With PBE, we obtain for face-centered cubic palladium a volume of 15.3 Å^3/atom. As measured, it has a volume of 14.71 Å³/atom (diffraction).
Calculations on Pd$_{2}$Ni$_{6}$Ge$_{7}$Si (space group Pm, No. 6) with r2SCAN yield a distance from nickel to the closest atom in its first coordination shell of 2.233 Å and a longest center-to-vertex distance in the Ni coordination polyhedron of 2.899 Å.
Calculations on Sr$_{2}$HfZrO$_{6}$ (space group I4/m, No. 87) (-3% equibiaxial strain in (110)) with PBE yield a volume of 13.5 Å^3/atom.
With optB86b-vdW, we obtain for GeZnO$_{2}$ (space group P3m1, No. 156) a calculated VBM–CBM gap of 0.22 eV.
Calculations on SnMgO$_{2}$ (space group P2$_{1}$/m, No. 11) (-0.5% equibiaxial strain in (001)) with PBE+D3(BJ) yield a volume of 16.0 Å^3/atom.
Calculations on Co$_{3}$Pd$_{2}$ (space group I4/mmm, No. 139) (ferromagnetic configuration) with SCAN yield a net magnetic moment μ of 1.28 μB per atom.
Calculations on La$_{2}$ScTiO$_{6}$ (space group P4/mmm, No. 123) (at a pressure of 8 GPa) with RPBE yield a DOS within ~0.2 eV of E$_{F}$ of 0.383 states/eV per atom and a spin polarization around the Fermi energy of 28.73 %.
With PBE, we obtain for magnesium metagermanate (space group C2/m, No. 12) (uniaxial [100] strain of +0.75%) an a of 12.97 Å, a unit-cell parameter b of 3.062 Å, a c of 5.836 Å, a calculated density of 4.238 g/cc, a mean NN distance of 1.820 Å and a distance from germanium to the closest atom in its first coordination shell of 1.733 Å. Measurements on unstrained MgGeO3 (ilmenite, R-3) find a density of 4.97 g/cm³.